tetragonal BaNiSn3 intermetallic (space group I4mm) by DFT-r2SCAN => atomic volume 25.6 Å³/atom
cubic PdIn2 intermetallic (space group Fm-3m) by DFT-r2SCAN => atomic volume 21.8 Å³/atom
tetragonal Ba3TiO5 (barium titanium oxide) (space group I4/mcm) by DFT-r2SCAN => atomic volume 17.6 Å³/atom
trigonal NaO4PSr (space group P3m1) by DFT-r2SCAN => atomic volume 12.8 Å³/atom
CsPtGa (space group P4/nmm) by DFT-PBE => atomic volume 37.9 Å³/atom
hexagonal WN2 (tungsten nitride) (space group P-6m2) by r²SCAN+rVV10 => atomic volume 9.5 Å³/atom [lab value: WN2 (R-3m): volume = 13.18 Å³/atom (diffraction)]
tetragonal VAu4 intermetallic (space group I4/m) by DFT-r2SCAN => atomic volume 17.0 Å³/atom
monoclinic PbTaF9 (lead tantalum fluoride) (space group C2/c) by optB86b-vdW => atomic volume 14.6 Å³/atom
monoclinic Ge2O7SrZr (space group C2) by DFT-r2SCAN => atomic volume 13.9 Å³/atom
CeOs3 (space group Pm-3m) by DFT-PBE => atomic volume 16.9 Å³/atom
rhombohedral KCd2Zn2P3 (potassium cadmium zinc phosphide) (space group R-3m) by DFT-r2SCAN => atomic volume 22.4 Å³/atom
γ-CuI by PBE0 => atomic volume 28.2 Å³/atom [lab value: volume = 27.74 Å³/atom (diffraction)]
cubic Ti3WC4 (titanium tungsten carbide) (space group Pm-3m) by DFT-r2SCAN => atomic volume 10.1 Å³/atom
cubic NiSbTe (space group P213) by DFT-r2SCAN => atomic volume 21.3 Å³/atom
ZrSiSe (space group P4/nmm) by r²SCAN+rVV10 => atomic volume 18.6 Å³/atom [lab value: volume = 18.30 Å³/atom (diffraction)]
hexagonal LaCuGe (lanthanum copper germanide) (space group P63/mmc) by DFT-r2SCAN => atomic volume 22.0 Å³/atom
CsKZrO3 (space group C2/m) by r²SCAN+rVV10 => atomic volume 17.0 Å³/atom
orthorhombic Cu2Zn intermetallic (space group Immm) by DFT-r2SCAN => atomic volume 12.1 Å³/atom
spinel Lu2MgSe4 by r²SCAN+rVV10 => atomic volume 26.5 Å³/atom
hexagonal SrBe3O4 (strontium beryllium oxide) (space group P-62c) by r²SCAN+rVV10 => atomic volume 10.1 Å³/atom [lab value: volume = 10.21 Å³/atom (diffraction)]
orthorhombic BaYPb intermetallic (space group Pnma) by DFT-PBE => atomic volume 37.5 Å³/atom
monoclinic K2SrHgF6 (potassium strontium mercury fluoride) (space group P21/c) by DFT-r2SCAN => atomic volume 18.0 Å³/atom
rock-salt MgS by DFT-r2SCAN => atomic volume 17.6 Å³/atom [lab value: volume = 17.61 Å³/atom (diffraction)]
tetragonal CsNi2P2 (cesium nickel phosphide) (space group I4/mmm) by r²SCAN+rVV10 => atomic volume 20.5 Å³/atom